DFT results

| Formula | Symmetry | System | Theory | Remark | Result | lab value |
|---|---|---|---|---|---|---|
| As2B3Sb | I-4m2, no. 119 | - | LDA | - | V/N 14.6 Å³ per atom | - |
| K2PdBr4 (potassium tetrabromopalladate) | P4/mmm, no. 123 | +2% strain applied along the [001] axis | SCAN | - | conduction-band effective mass 0.78 m_0 | - |
| C15 ZrMo2 | Fd-3m | - | PBEsol | - | D(E) averaged from about 0.2 eV below to about 0.2 eV above EF 0.556 states/eV per atom; G_VRH 59.92 GPa; VRH Young's modulus 163.6 GPa; elastic tensor component C11 271.1 GPa; elastic tensor component C12 168.6 GPa; elastic tensor component C44 66.50 GPa | shear modulus 66.1 GPa (C15 Laves, polycrystal, sample with 5% Mo, corrected for porosity, ultrasonic pulse-echo) |
| D022 niobium trialuminide | - | -1% strain applied along the [110] axis | PET-MAD-S 1.6 (machine-learned potential) | - | minimum optical phonon frequency ω_min at the Γ point (imaginary modes negative) 183.2 cm⁻¹ | - |
| fluorite-type PtAl2 | Fm-3m | at 4.5 GPa | r2SCAN | - | ρ(300 K) 6.6 μΩ·cm | - |
| alpha-Zr | P63/mmc | -1.2% uniaxial strain along [11-20] | PBEsol | - | ρ(300 K) 51.9 μΩ·cm | unstrained Zr (hcp, P63/mmc): resistivity 40.5 μΩ cm (273 K) |
| MgSc | Pm-3m, no. 221 | in the ScAg lattice | PBEsol | - | mean nearest-neighbour (NN) spacing 2.929 Å; average Mg-site bond length (8 nearest neighbors) 2.929 Å | - |
| Ga3Ni2 | P-3m1, no. 164 | (0001)-plane biaxial strain: +1% | PBE | - | D(E) averaged from about 0.2 eV below to about 0.2 eV above EF 0.290 states/eV per atom | - |
| NaYS2 (sodium yttrium sulfide) | R-3m, no. 166 | pressure: 2 GPa | PET-OMAD-S (machine-learned potential) | without LO-TO splitting | highest Γ-point phonon frequency 280 cm⁻¹ | NaYS2 (R-3m) at ambient pressure: highest zone-centre phonon 279 cm⁻¹ (powder, Raman) |
| CMo2N2Ti | P-6m2, no. 187 | - | PBEsol | - | B0 346 GPa | - |
| MoWC | Pmn21 | - | PET-OMAD-S (machine-learned potential) | - | E_form -0.14 eV per atom | - |
| ZnSiN2 (zinc silicon nitride) | P3m1, no. 156 | pressure: 4.5 GPa | LDA | - | conduction-band effective mass 0.27 m_0 | - |